Computed values

Crystal & Space group & Functional & Mean atomic volume [Å³/atom] & lab value \\
\hline
tetragonal YC & I-42d & r2SCAN+rVV10 & 16.0 & - \\
orthorhombic MnAs2 & Pnnm & PBEsol & 15.3 & - \\
triclinic InCr2BS6 & P-1 & r2SCAN+rVV10 & 18.9 & - \\
monoclinic Ag3PtSbTe4 & Pc & r2SCAN+rVV10 & 25.1 & - \\
hexagonal Y4GeN3 & P63/mmc & r²SCAN & 16.9 & - \\
tetragonal CsRuO2 & I-42d & HSE06 & 18.5 & - \\
Co2NiCu5 & R-3m & r²SCAN & 11.2 & - \\
tetragonal Co2Sn2Ge & P-4c2 & r²SCAN & 16.6 & - \\
triclinic AgInO(AsO4) & P-1 & r2SCAN+rVV10 & 12.6 & - \\
triclinic AgAuCF6 & P-1 & r2SCAN+rVV10 & 13.5 & - \\
hexagonal Cd2BeO3 & P63/mcm & r²SCAN & 11.6 & - \\
rhombohedral Zr2OSe3 & R-3m & r2SCAN+rVV10 & 21.7 & - \\
hexagonal Zr3Nb2Ge3 & P63/mcm & r²SCAN & 18.6 & - \\
BaNi2SiO6 & P2/c & r2SCAN+U & 12.6 & - \\
monoclinic YTi2O5 & Cc & r2SCAN+U & 12.1 & - \\
tetragonal Ba3SrO3 & P4/nmm & r²SCAN & 27.6 & - \\
hexagonal CaSn8 & P63/mmc & r²SCAN & 34.5 & - \\
Cs2AuI & Fm-3m & r2SCANh & 44.7 & - \\
rhombohedral Hg3Sb2Se3 & R3m & r2SCAN+D4 & 29.6 & - \\
monoclinic MnFeSe2I & P21/m & r2SCAN+rVV10 & 25.6 & - \\
TiCrGe & P4/nmm & r²SCAN & 15.2 & - \\
Ni5B3 & P4/ncc & r²SCAN & 8.6 & - \\
ScNbOSe3 & R-3m & r2SCAN+rVV10 & 18.9 & - \\
monoclinic B2O3 & Cc & r2SCAN+rVV10 & 14.4 & B2O3 (P3121): volume 9.05 Å³/atom (diffraction) \\